DFT results

PBE+D4 gives NaCaIn3P4 (P-43m) a bulk modulus of 51 GPa.
PBE gives Mn3Ni3Sn2 (Pm) (uniaxial [100] strain of +1.2%) a density of states within about 0.2 eV of the Fermi level of 0.728 states/eV per atom, a spin polarisation near the Fermi level of -3.31 %, a largest spin moment on one atom of 3.331 μB, an energy relative to the unstrained cell of 0.765 meV/atom and a uniaxial stress, positive in tension of 1.470 GPa.
LDA predicts that rutile (TiO2) (remark: without LO-TO splitting) has a highest zone-center phonon of 816 cm-1. In the lab, it shows a highest zone-centre phonon of 826 cm⁻¹ (rutile, B2g, highest Raman-active mode).
LDA gives α-NiS (P63/mmc) (+1.2% biaxial strain in the (0001) plane) a lowest optical phonon at the zone centre (negative if imaginary) of 82.18 cm⁻¹.
PBE gives La2TiMnO6 (Fm-3m) (remark: doubtful: it includes the strain energy of another functional's geometry) a formation energy of -2.80 eV/atom.
PBE predicts that a nanosheet of Pt3Te2 (-2% in-plane biaxial strain) has a lowest optical phonon at the zone centre (negative if imaginary) of 36.79 cm⁻¹.
LDA gives Cu2MgSiO4 (P-3m1) (P = 9 GPa) (remark: doubtful) a density of states within about 0.2 eV of the Fermi level of 0.252 states/eV per atom.
PBEsol predicts that a nanosheet of ZrSSe (+0.5% in-plane biaxial strain) (remark: doubtful) has an electron affinity of 5.22 eV.
PBEsol predicts that AlZrN2 (R-3m) has a density of 5.985 g/cm³, a mean distance to the nearest neighbour of 2.121 Å, a lattice constant a of 3.028 Å, a lattice constant c of 15.33 Å and a mean distance from the Zr site to its 6 nearest neighbours of 2.267 Å.
MACE-MPA-0 (machine-learned potential) gives Cd4Zn2SSe5 (P3m1) (-1.5% equibiaxial strain in (0001)) a volume of 26.8 Å³/atom.
PBE+D3(BJ) gives In8Te2Se3S3 (Pm) (+1.5% biaxial strain in (001), no Poisson relaxation) an energy relative to the unstrained cell of 2.654 meV/atom and a mean in-plane stress, positive in tension of 1.201 GPa.
PBEsol gives Sr2HfZrO6 (P4/mmm) (on the lattice of Ba2HfZrO6) a calculated band gap of 3.34 eV.
r2SCAN predicts that Hf2Ti6CN3 (C2/m) (uniaxial [100] strain of -1.5%) has a lattice constant a of 9.987 Å, a lattice constant b of 6.236 Å, a lattice constant c of 5.104 Å, a density of 7.301 g/cm³, a mean distance to the nearest neighbour of 2.110 Å and a shortest distance from Ti to its first shell of neighbours of 2.088 Å.
PBEsol predicts that BeVMn (Ama2) (+1.5% biaxial strain in (001), no Poisson relaxation) (remark: doubtful) has an energy relative to the unstrained cell of 7.068 meV/atom.
rigid-ion Morse (force field) gives TiSiO4 (C2) (+0.5% equibiaxial strain in (001)) an energy relative to the unstrained cell of 0.610 meV/atom and a mean in-plane stress, positive in tension of 0.978 GPa.
r2SCAN gives rock salt BaS (Fm-3m) a calculated smallest direct gap of 2.666 eV. Experimentally, BaS (Fm-3m) has a smallest direct gap of 3.94 eV (NaCl type, single crystal, 2 K, direct gap at X point).
PBEsol gives a nanosheet of Sb2S3 (-1.5% in-plane biaxial strain) a hole mass (harmonic mean over directions) of 1.737 m_e, an energy relative to the unstrained cell of 2.047 meV/atom and a mean in-plane stress, positive in tension of -0.530 N/m.
PBE gives orthorhombic KNbO3 (starting from the Pm structure) a formation energy of -2.56 eV/atom. In experiments on it, the formation enthalpy is -1336 kJ/mol (orthorhombic perovskite, powder, 298 K, oxide melt solution calorimetry with thermochemical cycle).
MACE-MPA-0 (machine-learned potential) gives ZnCr2O4 (Fd-3m) (remark: not the ground state) a volume of 10.8 Å³/atom. Measurements on it find a volume of 10.32 Å³/atom (298 K, diffraction).
LDA predicts that HgZn3S2Se2 (P3m1) has an electron effective mass of 0.08 m_e.
PET-OMat-S (machine-learned potential) predicts that PdNi3GeSi3 (Pm) (uniaxial [010] strain of -2%) has a volume of 13.2 Å³/atom.
TPSS gives Fe2PdNi9 (Cmmm) a magnetic moment of 0.97 μB/atom.
r²SCAN+D3(BJ)-ATM predicts that Mo3ReS8 (P-6m2) has a density of states within about 0.4 eV of the Fermi level of 0.262 states/eV per atom.
mBJ gives GeSc2Se2Te2 (I-4m2) an electron effective mass of 0.54 m_e.